First-principles data

Formula, Space group, Case, Theory, Cell volume per atom [Å3/atom], measured
Lu2O2Te, Pnma, -, r2SCAN meta-GGA, 19.1, -
Hf2CaN3, Immm, -, r²SCAN+rVV10, 12.2, -
In5Te4Se4, P2/m, -, r²SCAN+rVV10, 31.1, -
ScTi9N9, P-1, -, r2SCAN meta-GGA, 10.1, -
GaSc6N6, P4/nmm, -, r2SCAN meta-GGA, 11.7, -
V2BeO6, P-1, -, r²SCANh, 14.9, -
Hf8Tl3Pb3B4Bi2, Pmm2, non-spin-polarized, r²SCAN+rVV10, 21.2, -
Ba2Al2Se5, Pbca, -, r²SCAN+rVV10, 28.6, -
CaCoGe3, Pm-3n, -, r2SCAN meta-GGA, 17.0, -
HfNTe, P2/c, -, r2SCAN meta-GGA, 25.1, -
Bi(IO3)3, P21/c, -, r2SCAN meta-GGA, 15.7, volume = 15.37 Å³/atom (diffraction)
Hf2LiN3, C2/m, -, r2SCAN meta-GGA, 11.3, -
Al4RbSb3Te2, P-4m2, -, r²SCAN+rVV10, 31.3, -
La3YTi2O10, Pm, -, r2SCAN meta-GGA, 14.9, -
W2Ta14CsSi16N40, C2, -, r2SCAN meta-GGA, 13.0, -
InZr3C2Sb, R3m, -, DFT (PBEsol), 17.3, -